DFT results

DFT-r2SCAN predicts that Bi(Ga) in Ga1 N1 Ti2 in P63/mmc, #194 (1 in 8) has a unit-cell parameter a of 3.012 angstrom, a c lattice constant of 13.38 angstrom, an average distance from the impurity site to the 12 nearest atoms of 2.931 angstrom and a volume change per atom of 1.992 %.

DFT-r2SCAN gives In(Sn) (next to 3 Ge and 1 Sn) in Ge5 Si4 Sn3 in Cm, #8 (1 in 9) a unit-cell parameter a of 15.29 angstrom, a lattice parameter b of 4.077 angstrom, a c lattice constant of 9.823 angstrom, an average distance from the impurity site to the 4 nearest atoms of 2.616 angstrom and a volume change per atom of -0.239 %.

DFT-r2SCAN predicts that digallium pentatelluride (Ga2Te5) in I4/m, #87 has a unit-cell parameter a of 8.150 angstrom and a c lattice constant of 6.919 angstrom. Experimentally, it has a = 7.913, c = 6.848 Å (X-ray diffraction).

DFT-r2SCAN predicts that SrPdZnGa in R3m has a unit-cell parameter a of 4.386 angstrom and a c lattice constant of 16.41 angstrom.